{"formula": "W4Mo", "sg": "Fmmm", "case": "(010) surface, 4.5 Å film", "xc": "GGA-PBE", "surface energy [J/m2]": 3.02}
{"formula": "ordered Ga3Al6P1.5As6.5Si", "sg": "#143", "case": "large pair separation", "xc": "GGA-PBE", "remark": "doubtful: it includes the strain energy of another functional's geometry", "interaction energy of the pair (negative for attraction) [eV]": -0.131}
{"formula": "PtAg3Cu4 (11-20) surface", "sg": "#160", "case": "film thickness 6.8 Å", "xc": "LDA", "computed band gap [eV]": 0.00}
{"formula": "Pt", "sg": "Fm-3m", "case": "neutral Pt vacancy, 27-atom cell, from the pure elements", "experiment": "Pt (Fm-3m): vacancy formation energy = 1.3 eV (approximate value)", "xc": "MS2", "remark": "doubtful: it includes the strain energy of another functional's geometry", "formation energy [eV]": 1.21}
{"formula": "antifluorite Ca2Si", "xc": "GGA-PBE", "longitudinal speed of sound in a polycrystal [km/s]": 5.990, "transverse speed of sound in a polycrystal [km/s]": 3.560, "elastic Debye temperature [K]": 374.8}
{"formula": "BN (110) surface", "sg": "#216", "case": "film thickness 9.0 Å", "experiment": "bulk BN (cubic, F-43m): band gap = 6.36 eV", "xc": "GGA-PBE", "computed band gap [eV]": 2.30}
{"formula": "Ni (111) surface", "sg": "#225", "case": "film thickness 12.2 Å", "xc": "RPBE", "density of states within about 0.2 eV of the Fermi level [states/eV per atom]": 1.737, "spin polarisation near the Fermi level [%]": -80.28, "largest spin moment on one atom [μB]": 0.749}
{"formula": "TiMoS4", "sg": "#187", "case": "neutral molybdenum-on-sulfur antisite (next to 3 Mo), pure-element reservoirs, 24-atom supercell", "xc": "rev-vdW-DF2", "formation energy [eV]": 3.77}
{"formula": "LuNi2B2C", "sg": "#139", "case": "silver replacing nickel, 1 out of 10", "xc": "r²SCAN+rVV10", "remark": "doubtful: it includes the strain energy of another functional's geometry", "substitution energy [eV]": 2.11}
{"formula": "NbW4 (110) surface", "sg": "#139", "case": "film thickness 6.7 Å", "xc": "MACE-MPA-0 (machine-learned potential)", "surface energy [J/m2]": 3.05}
{"formula": "Ta2O5 (010) surface", "sg": "#65", "case": "film thickness 13.0 Å", "experiment": "Ta2O5 (phase not stated): electron affinity = 3.3 eV", "xc": "WC", "electron affinity [eV]": 4.97}
{"formula": "ZrN", "sg": "#194", "experiment": "ZrN (Fm-3m): formation enthalpy = -365.3 kJ/mol (298 K, NIST-JANAF thermochemical tables)", "xc": "GGA-PBEsol", "formation energy [eV/atom]": -1.60}
{"formula": "Ge3N4", "sg": "I-43d", "case": "O substituting for N, 1 in 16", "xc": "GGA-PBE", "substitution energy [eV]": -0.72}
{"formula": "B2SbAs", "sg": "#115", "case": "silicon replacing antimony, 1 out of 8", "xc": "GGA-PBE", "remark": "doubtful", "substitution energy [eV]": -0.65}
{"formula": "In3GaSe4", "sg": "P3m1", "case": "Te substituting for Se (site 4 of 4), 1 in 16", "xc": "SevenNet-l3i5+D3(BJ) (machine-learned potential)", "substitution energy [eV]": 0.47}
{"formula": "TiGePTe2", "sg": "R3m", "case": "sheet, 2 layers", "xc": "PBE+D3(BJ)", "mean distance to the nearest neighbour [Å]": 2.652, "height between the outermost atoms [Å]": 16.84, "mean spacing of the layers [Å]": 9.970}